DFT results

* Ge7Si5 in Cm: r²SCAN volume 21.6 Å³/atom
* TaWC2 in P4/mmm, +2.4% biaxial strain in the (001) plane: PBE volume 11.1 Å³/atom
* spinel Co₂MgO₄: PBE volume 9.7 Å³/atom
* AlCuNi in Cm, -1.2% uniaxial strain along [001]: EAM (force field) (remark: doubtful: it relaxed to a cell whose proportions differ from the given one's by over 8%) volume 13.2 Å³/atom
* PdCo₂Fe₂ in R3m: PBEsol volume 11.8 Å³/atom
* GeBi₂Te₄ in R3m, +1.5% biaxial strain in the (0001) plane: rVV10 volume 34.6 Å³/atom [observed: unstrained GeBi2Te4 (R-3m): volume 29.61 Å³/atom (diffraction)]
* GeSi₂O₆ in C2, +2% uniaxial strain along [100]: PET-OMat-S (machine-learned potential) volume 13.8 Å³/atom
* PTaO₄ in Cmmm, +2% uniaxial strain along [010]: PBEsol volume 9.6 Å³/atom
* Cu₂Ca₃O₄Cl₂ in I4/mmm, +0.5% biaxial strain in the (001) plane: PBEsol volume 14.0 Å³/atom
* cubic MoBaO₃, +1% biaxial strain in the (110) plane: vdW-DF-C09 volume 13.2 Å³/atom
* GaZn₂AgO₄ in P2/m, -1.2% uniaxial strain along [001]: PBEsol volume 11.2 Å³/atom
* Hg₂RbAsSe in I4̄m2: r²SCAN volume 34.2 Å³/atom
* WNbTe₄ in P6̄m2: rev-vdW-DF2 volume 26.3 Å³/atom
* Hf2ZrNbN4 in Pmm2: MACE-MPA-0 (machine-learned potential) volume 11.7 Å³/atom
* MgZn5O6 in P3m1: PBE volume 12.4 Å³/atom
* MnO in P4₂/mmc: PBE+U (remark: not the ground state; doubtful) volume 14.0 Å³/atom [observed: MnO (Fm-3m): volume 10.97 Å³/atom (diffraction)]